{"formula": "Ti3Co2Ag", "sg": "P4/mmm", "xc": "DFT (r2SCAN)", "lattice constant a [Å]": 2.934, "lattice constant c [Å]": 10.19, "density [g/cm³]": 6.987, "mean distance to the nearest neighbour [Å]": 2.627, "mean distance from Ag to its 14 nearest neighbours [Å]": 3.023}
{"formula": "H6 Ru1 Sr2", "sg": "No. 225", "xc": "DFT (PBEsol)", "lattice constant a [Å]": 7.525, "density [g/cm³]": 4.402, "mean distance to the nearest neighbour [Å]": 1.926, "measured": "a = 7.6 Å (fluorite-type metal lattice, X-ray powder diffraction), density = 4.25 g/cm³ (fluorite-type metal lattice)"}
{"formula": "Ge1 Ru2 Sn1", "sg": "No. 123", "xc": "DFT (r2SCAN)", "lattice constant a [Å]": 3.097, "lattice constant c [Å]": 6.290, "density [g/cm³]": 10.83, "mean distance to the nearest neighbour [Å]": 2.665}
{"formula": "Ga1 Se2 Y3", "sg": "No. 71", "xc": "DFT (r2SCAN)", "lattice constant a [Å]": 4.014, "lattice constant b [Å]": 5.820, "lattice constant c [Å]": 12.66, "density [g/cm³]": 5.550, "mean distance to the nearest neighbour [Å]": 2.897, "shortest distance from Se to its first shell of neighbours [Å]": 2.911}
{"formula": "Fe3NiB2", "sg": "Fmm2", "xc": "DFT (r2SCAN)", "lattice constant a [Å]": 4.198, "lattice constant b [Å]": 7.153, "lattice constant c [Å]": 7.189, "density [g/cm³]": 7.625, "mean distance to the nearest neighbour [Å]": 2.141}
{"formula": "F2 O1 Se1", "sg": "No. 11", "case": "at 3 GPa", "xc": "HSE06+D3", "lattice constant a [Å]": 3.909, "lattice constant b [Å]": 6.996, "lattice constant c [Å]": 4.420, "density [g/cm³]": 3.899, "mean distance to the nearest neighbour [Å]": 1.668, "shortest distance from F to its first shell of neighbours [Å]": 1.757}
{"formula": "CdCN2", "sg": "R-3m", "xc": "DFT (PBEsol)", "lattice constant a [Å]": 3.535, "lattice constant c [Å]": 14.53, "density [g/cm³]": 4.827, "mean distance to the nearest neighbour [Å]": 1.517, "mean distance from Cd to its 6 nearest neighbours [Å]": 2.361, "measured": "a = 3.532, c = 14.555 Å (diffraction)"}
{"formula": "Al1 Nb1", "sg": "No. 65", "xc": "DFT (r2SCAN)", "lattice constant a [Å]": 3.716, "lattice constant b [Å]": 4.240, "lattice constant c [Å]": 4.241, "density [g/cm³]": 5.960, "mean distance to the nearest neighbour [Å]": 2.819}